Simulation summary

Compound	Space group	System	Theory	Remark	Result	expt.
La6FeRuBi2	No. 160	-	HSEsol+SOC	doubtful: the cell and its end members may not have kept one structure	enthalpy of mixing ΔH_mix from the R3m end members La3FeBi and La3RuBi -1.086 meV/atom	-
HfTi2SiO8	No. 44	at the lattice parameters of HfTi2GeO8	HSE06	-	average nearest-neighbour interatomic distance 1.882 Å; avg. NN distance at the Si site (6 neighbors) 1.844 Å	-
CsRb2AgF4	No. 44	-	r²SCAN	-	lattice parameter a 3.812 Å; lattice parameter b 6.752 Å; lattice parameter c 13.60 Å; density 4.629 g/cm^3; average nearest-neighbour interatomic distance 2.524 Å	-
NiPtCu8	P4/m	-	vdW-DF-cx	doubtful	D(E) averaged from about 0.2 eV below to about 0.2 eV above EF 0.446 states/eV per atom	-
ordered In0.2Ga0.6Al0.2N	No. 160	+1.6% isotropic strain within the (0001) plane	HSE06	-	min. optical phonon freq. at Γ (imag. as negative) 72.56 cm⁻¹	-
LuTaAs2	No. 194	-	mBEEF	-	mean atomic volume 19.3 Å³ per atom	-
Ga2B2N2SbAs	No. 8	-	RPA@r2SCAN	-	E_form -0.12 eV atom⁻¹	-
Hf3Ti2In	Cmmm	-	PBEsol+DMFT	-	maximum long-time d-shell magnetic moment in the paramagnetic phase 0.241 μB; largest instantaneous d-shell moment m_inst 1.649 μB; ratio of the quasiparticle effective mass to the band mass 1.122	-
Li2GaVO4	I-4	-	LDA+U	doubtful	hole effective mass (harmonic mean over directions) 7.179 mₑ	-
ordered Cd0.5Hg0.25Zn0.25Te0.5Se0.25S0.25	No. 25	-	r²SCAN	-	hole effective mass (harmonic mean over directions) 0.529 mₑ; highest Γ-point phonon frequency of the simulation cell 256.1 cm⁻¹; enthalpy of mixing ΔH_mix from the Pmm2 end members Cd2HgZnSe3S and Cd2HgZnTe3S 14.75 meV/atom	-
Sc3In2AlN6	P2/m	-	GGA-PBEsol	doubtful	ε∞ (isotropic average) 10.28; direction-averaged n(0) 3.206	-
Ba2CoAgC	No. 123	-	GGA-PBEsol	-	D(E) averaged from about 0.2 eV below to about 0.2 eV above EF 0.583 states/eV per atom; Voigt–Reuss–Hill shear modulus 24.15 GPa; E_Hill 63.34 GPa; elastic stiffness coefficient c11 98.86 GPa; elastic stiffness coefficient c12 25.80 GPa; elastic stiffness coefficient c13 13.39 GPa	-
YSeI	No. 59	-2% isotropic strain within the (001) plane	HSE06+D3	-	mean atomic volume 35.8 Å³ per atom	-
tin monoxide	No. 31	+2% isotropic strain within the (001) plane	LDA	doubtful: it relaxed to a cell whose proportions differ from the given one's by over 8%	mean atomic volume 17.3 Å³ per atom	unstrained SnO (P4/nmm): volume = 18.13 Å³/atom (296 K, diffraction)
KNaCdO2	No. 12	at the lattice parameters of RbNaCdO2	HSE06	-	theoretical band-gap energy 2.34 eV	-
TaNbMoRh	No. 99	-	GGA-PBEsol	-	min. optical phonon freq. at Γ (imag. as negative) 115.1 cm⁻¹	-
ordered LiCdP0.5Sb0.5	No. 160	-	TM	-	E_form -0.34 eV atom⁻¹	-
Ba2CuS3	Immm	-	HSE06	-	D(E) averaged from about 0.2 eV below to about 0.2 eV above EF 0.093 states/eV per atom	-
Ta3V3Se4	Amm2	-	LDA	-	D(E) averaged from about 0.4 eV below to about 0.4 eV above EF 0.845 states/eV per atom	-
Ag2CdGeCl6	No. 146	at the lattice parameters of Ag2PbGeCl6	GGA-PBEsol	-	theoretical lowest direct band-gap energy E_dir 2.417 eV	-
MgZr2Ti	No. 123	-	MACE-MPA-0 (machine-learned potential)	-	Voigt–Reuss–Hill shear modulus 34.70 GPa; E_Hill 90.35 GPa; elastic stiffness coefficient c11 147.8 GPa; elastic stiffness coefficient c12 21.43 GPa; elastic stiffness coefficient c13 61.50 GPa; elastic stiffness coefficient c33 99.55 GPa	-
MgZrCo	No. 63	pressure: 3 GPa	LDA	-	mean atomic volume 17.0 Å³ per atom	-
scandium niobate	No. 12	-	MACE-MPA-0 (machine-learned potential)	-	mean atomic volume 14.2 Å³ per atom	-
hexagonal tantalum diboride	-	-	N12	-	mean atomic volume 9.1 Å³ per atom	volume = 8.81 Å³/atom (diffraction)